First-principles data

Heusler ScPd2Sn / the Boltzmann equation for a metal (on r2SCAN's electron-phonon coupling, with PBEsol's spin-orbit correction) / electron MFP at room temperature (r²SCAN, incl. SOC correction if any) 3.4 nm / phonon-limited electrical resistivity at room temperature 49.83 μΩ-cm / r2SCAN resistivity of a square wire of width 8 nm at room temperature, including any spin-orbit correction 65.9 μΩ-cm / Drude relaxation time at room temperature (r2SCAN, with any spin-orbit correction) 4.9 fs / resistivity anisotropy ρ_max/ρ_min (r2SCAN, with any spin-orbit correction) 1.00 / electrical resistivity due to phonon scattering at room temperature in the direction of highest conductivity (r²SCAN plus any spin-orbit coupling correction) 49.83 μΩ-cm [experiment: resistivity = 86.38 μΩ cm (polycrystal, 300 K, ac van der Pauw four-probe)]
intermetallic Y3Mg2Pd3 in P63/mcm / phonons alone in r2SCAN, at 300 K / electron MFP at room temperature (r²SCAN, incl. SOC correction if any) 3.9 nm / phonon-limited electrical resistivity at room temperature 67.98 μΩ-cm